DFT results

| crystal | space group | system | experiment | theory | remark | result |
|---|---|---|---|---|---|---|
| SnVO4 | Cmmm | - | - | r2SCAN | - | modulus of rigidity (G) 117 GPa; elastic modulus 301 GPa |
| TiWB2 | Amm2 | - | - | r2SCAN | - | total magnetic moment per atom 0.00 Bohr magnetons per atom |
| LaYAl4 | F-43m | - | - | r2SCAN | - | compression modulus 75 GPa |
| AgHg2GaTe4 | I-42m | - | - | r2SCAN | - | compression modulus 43 GPa |
| ErRhIn | P-62m | (10-10) surface | - | r2SCAN | - | E_surf 1.37 J/m² |
| Cs4Re6S13 | C2/c | gap: own, wavelength: 2000, pitch: 900, height: 1000 | - | r2SCAN+rVV10, with independent particles | - | refractive index n of the film at 2000 nm 2.84; k_film(2000 nm) 0.00 |
| Cu2GeSeS2 | Imm2 | (011)-oriented surface | - | r2SCAN | - | E_surf 0.41 J/m² |
| ScSbTe3 | R3m | - | - | r2SCAN+rVV10 | - | min. optical phonon freq. 47 cm-1; maximum zone-center phonon frequency with LO-TO splitting 249 cm-1 |
| Li2NiGa | F-43m | compare: mixture | - | LDA | - | V_LDA 11.61 Å^3/atom; E_form calculated within the LDA -0.327 eV/atom |
| α-MgPd3 | I4/mmm | - | - | r2SCAN | - | total magnetic moment per atom 0.00 Bohr magnetons per atom |
| Ba3CdO4 | R-3c | - | - | QSGW with the vertex | - | fundamental gap from vertex-corrected quasiparticle self-consistent GW 4.00 eV; minimum direct band gap from QSGW with vertex corrections 4.00 eV |
| HoInO3 | P63cm | - | - | r2SCAN+rVV10 | - | density 7.92 g/cc; formation energy with respect to competing phases 10 meV per atom |
| BaBAsO5 | P3121 | - | - | strained cells' levels (r2SCAN, without spin-orbit coupling) | - | CBM deformation potential E_def 2.7 eV |
| AgSn2As3 | Cc | - | - | r2SCAN+rVV10 | - | computed bandgap energy 0.00 eV |
| B19 MoRh | Pmma | - | - | r2SCAN | - | formation energy from the elements -0.19 eV/atom |
| Mn2FeSbO6 | P2_1/c | - | - | Boltzmann equation in r2SCAN+U | - | relative contribution of phonon coherences to the lattice thermal conductivity at 300 K (BTE, r2SCAN+U) 20.37 %; average phonon linewidth-to-frequency ratio at 300 K from the Boltzmann transport equation with r2SCAN+U 3.22 % |
| TiWZn | P4/nmm | - | - | r2SCAN | - | V/N 15.7 Å^3/atom |
| Tb3Co2Zn3 | Cmcm | wavelength: 633, thickness: 10 | - | r2SCAN, from the optical spectrum | - | intraband plasma energy ħω_p 2.28 eV |
| pyrite-type ruthenium ditelluride | - | - | band gap 0.39 eV (single crystal, optical absorption) | HSE06 | - | computed bandgap energy 0.74 eV |
| Na2Se2O7 | P-1 | - | - | r2SCAN | - | κph,a (300 K, r2SCAN BTE) 0.81 W m-1 K-1; κL along b at 300 K (r2SCAN, phonon BTE) 1.09 W m-1 K-1; lattice thermal conductivity along the c axis at 300 K (BTE, r2SCAN) 1.00 W m-1 K-1; phonon MFP at 50% of cumulative κL at 300 K from the Boltzmann transport equation with r2SCAN 7.3 nm; Tr(κL)/3 of the isotopically pure material at 300 K (BTE, r2SCAN functional) 0.99 W m-1 K-1; r2SCAN BTE 4ph share of heat-carrying phonon scattering at T = 300 K 25.7 % |
| CaTa2Al4 | I4/mmm | (112)-oriented surface | - | r2SCAN | - | E_vac − EF 3.85 eV |
| YZr2Sn | Fm-3m | - | - | r2SCAN | - | formation energy from the elements -0.12 eV/atom |
| Ag2ZnSnTe4 | I-4 | wavelength: 840, thickness: 500, diameter: 5, bias: 0, gap: HSE06, bands: semilocal | - | HSE06, with r2SCAN's spin-orbit correction | - | computed band gap energy Eg of the photodiode material 0.70 eV |
| YInN2 | Pnma | wavelength: 248, thickness: 2000, diameter: 80, bias: 5, gap: HSE06, bands: semilocal, permittivity: 12.3 | - | AMSET (on r2SCAN's bands) | with an input set by hand | μn (photodiode) 279.1 cm²/(V s); hole drift mobility in the photodiode 38.8 cm²/(V s) |
| Zr3HgO | Cmcm | - | - | phonons alone in r2SCAN, at 300 K | - | electron MFP at 300 K from r²SCAN 3.3 nm |
| MgSnAs2 | P-4m2 | - | - | r2SCAN+rVV10 | - | modulus of rigidity (G) 25 GPa; elastic modulus 64 GPa |
| chalcopyrite-type zinc germanium phosphide | - | - | - | HSE06 with spin-orbit coupling where it matters, at 300 K | - | HSE06 electron DOS mass 1.00 m₀ |
| LiZn3Ga | Cmcm | (150)-oriented surface | - | r2SCAN | - | E_surf 0.83 J/m² |
| ZnGaSnSb3 | Imm2 | - | - | r2SCAN | - | formation energy from the elements -0.12 eV/atom |
| Zn4SeS3 | R3m | - | - | AMSET without the carriers' screening of phonons (r2SCAN's bands fitted to HSE06's, with spin-orbit coupling) | - | fraction of electron scattering due to polar phonons in the pure crystal at 900 K 95 %; best-to-worst-axis S²σ ratio at 900 K from AMSET, at the electron concentration that maximizes the best-axis S²σ 1.0; AMSET-calculated best-axis power factor (PF) at 900 K, maximized over electron concentration 4.6 μW/(cm K²); n-type electrical conductivity from AMSET at a carrier density of 10¹⁹ cm⁻³ and T = 900 K 70 S/cm; AMSET-calculated mobility at 900 K for an electron concentration of 10¹⁹ cm⁻³ 43 cm²/(V s) |
| BaZn2O3 | Cmc2_1 | bands: hse06, direction: fastest, kelvin: 300, field: 100, length: 50 | - | ensemble Monte Carlo (on r2SCAN's valleys corrected by HSE06) | with imaginary phonons left out | electron vd,max 1.90 10⁷ cm/s; field required for 90% of maximum electron velocity 290 kV/cm; electric field at peak electron drift velocity 360 kV/cm; drop in electron drift velocity from its peak to its value at twice the peak field 33 %; electron drift velocity at 100 kV/cm 0.84 10⁷ cm/s; ensemble-averaged electron energy at a field strength of 100 kV/cm 0.051 eV |
| Sr2Mg(BO3)2 | C2/m | - | - | ensemble Monte Carlo (on r2SCAN's valleys corrected by HSE06) | - | drop in electron drift velocity from its peak to its value at twice the peak field 12 %; electron vd,max 1.56 10⁷ cm/s; field required for 90% of maximum electron velocity 760 kV/cm; μe along the field (Monte Carlo) 56 cm²/(V s); ensemble-averaged electron energy at a field strength of 300 kV/cm 0.064 eV; transient electron drift velocity averaged over the initial 50 nm at 300 kV/cm 0.924 10⁷ cm/s |